Compound, Symmetry, System, Theory, Remark, Result, measured
Ba2ZrTiO6, #38, "(001) biaxial strain, ε = -3%", GGA-PBEsol, doubtful, energy difference ΔE with respect to the unstrained lattice 25.97 meV per atom, -
InTe, #194, -, HSE06 hybrid DFT, -, calculated band gap 0.72 eV, "InTe (P63/mmc): band gap 1.8 eV (film, 2 layers, scanning tunnelling spectroscopy)"
TaSnS3Se, -, isolated sheet, r2SCAN meta-GGA, doubtful, vacuum work function 5.40 eV, -
GaN, -, isolated sheet, PBE+D3(BJ), -, conduction band minimum below the vacuum level 3.42 eV, -
BiSe, #186, -, vdW-DF-C09, -, calculated band gap 0.00 eV, -
ScInO3, #161, "(10-10) biaxial strain, ε = -1.5%", PET-OMAD-S+D3(BJ) (machine-learned potential), -, energy difference ΔE with respect to the unstrained lattice 4.059 meV per atom; avg. in-plane stress (+ = tension) -3.630 GPa, -
cubic double perovskite Cs2AgInBr6, -, -, PET-MAD-S 1.6+D3(BJ) (machine-learned potential), -, atomic volume 33.0 Å^3/atom, -
In8Te4Se3S, -, isolated sheet, GGA-PBEsol, doubtful, valence band maximum below the vacuum level 5.27 eV, -
rock-salt NaCl, #225, pressure: 4 GPa, revPBE, -, atomic volume 21.5 Å^3/atom, "NaCl (Fm-3m) at ambient pressure: volume 22.42 Å³/atom (295 K, diffraction)"
SiCO4, #20, -, PBE+D3, -, hole effective mass mh* harmonically averaged over directions 1.943 m_0, -
InGa5P3As3, #156, -, GGA-PBE, -, hole effective mass mh* harmonically averaged over directions 0.096 m_0; VRH shear modulus G 41.48 GPa; E_Hill 102.7 GPa; C11 126.5 GPa; C12 37.56 GPa, -
AlB2-type TiB2, #191, -, GGA-PBE, -, crystal density 4.499 g/cc; mean distance to the closest neighbouring atom 1.960 Å; lattice constant a 3.031 Å; unit-cell edge length c 3.224 Å; mean Ti-site bond distance (CN = 12) 2.379 Å, "density 4.5 g/cm³ (hexagonal, hP3), a = 3.032, c = 3.222 Å (hexagonal)"
Hf4ZrW3C8, #8, "(001) plane strained biaxially by +2.4%, remaining dimensions unchanged", r2SCAN meta-GGA, -, "near-Fermi-level density of states (DOS, window half-width ≈ 0.4 eV) 0.256 states/eV per atom", -
SnSiC2, R3m, -, SevenNet-l3i5 (machine-learned potential), -, VRH shear modulus G 91.96 GPa; E_Hill 231.1 GPa; C11 302.3 GPa; C12 102.1 GPa; C13 66.73 GPa; C33 347.0 GPa, -
CoCO3, R-3c, +1.5% uniaxial strain along [0001], GGA-PBE, -, lowest zone-centre optic mode frequency (negative when imaginary) 160.0 1/cm, -
ordered Si0.5Ge0.5, #164, "uniaxial strain ∥ [0001]: -4.5%, transverse dimensions constant", DFT-LDA, doubtful: the gap is so narrow that the bands may be crossed or inverted, calculated lowest direct bandgap 0.309 eV, -
LaCrGe3, #194, "(11-20) biaxial strain, ε = +3%", GGA-PBEsol, -, magnetization M 0.34 μB/atom, "unstrained LaCrGe3 (hexagonal, P63/mmc): saturation moment per atom 0.25 μB"
SnSi4C3Ge2, #156, pressure: 5 GPa, GFN1-xTB (tight binding), -, atomic volume 15.4 Å^3/atom, -
Nb4CN3, #65, strained +1.12% in shear between [001] and [010], SevenNet-0 (machine-learned potential), -, energy difference ΔE with respect to the unstrained lattice 0.207 meV per atom; τ 0.530 GPa, -
IrCo3, #187, "(0001) biaxial strain, ε = -2%", DFT-LDA, -, magnetization M 1.10 μB/atom, -
alpha-quartz SiO2, #154, "(0001) biaxial strain, ε = -1.5%", PBEsol+D3(BJ), -, atomic volume 12.0 Å^3/atom, unstrained SiO2 (P3121): volume 12.58 Å³/atom (diffraction)
Ta2O5, #65, -, revPBE, -, atomic volume 14.3 Å^3/atom, Ta2O5 (Pmmm): volume 12.73 Å³/atom (diffraction)
SbBN2, #12, "(100) biaxial strain, ε = -1.2%", rVV10, -, distance from antimony to the furthest atom in its first coordination sphere 2.101 Å; lattice strain perpendicular to the (100) planes 0.940 %, -
Ga4NPAs2, R3m, -, GGA-PBEsol, -, atomic volume 19.1 Å^3/atom, -